DFT results

MACE-MPA-0 (machine-learned potential) gives Zn$_{5}$MgS$_{6}$ (Cm) (P = 8 GPa) a mean atomic volume of 19 A^3/atom.

MACE-MPA-0 (machine-learned potential) gives Hf2GeSiO8 (I-4) an arithmetic mean of the Voigt and Reuss shear moduli of 96.57 GPa, a VRH Young's modulus of 253.2 GPa, an elastic tensor component C$_{11}$ of 411.2 GPa, an elastic tensor component C$_{12}$ of 168.0 GPa, an elastic tensor component C$_{13}$ of 140.4 GPa and an elastic tensor component C$_{33}$ of 312.8 GPa.

PBE predicts that a sheet of WMoS4 (+1.5% uniaxial strain in its plane, at right angles to a shortest lattice vector) has an E$_{vac}$ − E$_{VBM}$ of 5.8 eV.

r2SCAN gives strontium aluminum niobate (P4/mmm) (remark: doubtful) an effective mass of electrons of 0.43 m₀.

WC predicts that NbTi$_{3}$ZrN$_{5}$ (I4mm) has a DOS within ~0.2 eV of E$_{F}$ of 0.381 states/eV per atom.

PBEsol gives VTaO$_{5}$ (I4mm) (remark: doubtful: the gap is so narrow that the bands may be crossed or inverted) a calculated band gap of 0.1 eV.

PBEsol predicts that Li2TaNbO6 (R-3) (+2% biaxial strain in the (0001) plane, other dimensions held) has a calculated E$_{g}$ (direct) of 2.880 eV.

r2SCAN gives Nb$_{2}$HfN$_{3}$ (I4/mmm) ((110) biaxial strain, ε = +0.5%) an ε$_{zz}$ (z normal to the (110) plane) of -0.198 %.

SevenNet-0 (machine-learned potential) predicts that SnIn$_{3}$Cu$_{2}$Au$_{2}$ (Pmm2) has a lowest optical phonon frequency at Γ (imaginary shown as negative) of 14.83 cm⁻¹.

PBEsol predicts that SnPt$_{2}$Fe$_{2}$Sb (R3m) has a formation energy from the elements of -0.1 eV per atom.

SevenNet-l3i5 (machine-learned potential) predicts that AlNbHfC (P$\bar{6}$m2) has a formation energy from the elements of -0.6 eV per atom.

PBEsol predicts that Al$_{2}$BiScO$_{6}$ (R32) has a formation energy from the elements of -2.7 eV per atom.

PBE predicts that SnNbSr$_{2}$O$_{6}$ (P4/mmm) (remark: doubtful: it includes the strain energy of another functional's geometry) has a formation energy from the elements of -2.5 eV per atom.

MACE-MPA-0 (machine-learned potential) predicts that CaSrTe$_{2}$ (R$\bar{3}$m) has a mean atomic volume of 35 A^3/atom.

PBE predicts that a two-dimensional (2D) nanosheet of MoSTe (isotropic in-plane strain of -2%) (remark: doubtful) has an E$_{vac}$ − E$_{CBM}$ of 3.3 eV.

Stillinger-Weber (force field) predicts that cubic cadmium(II) sulfide (F$\bar{4}$3m) has a mean atomic volume of 25 A^3/atom. As measured, CdS (F-43m) has a volume of 24.81 Å³/atom (diffraction).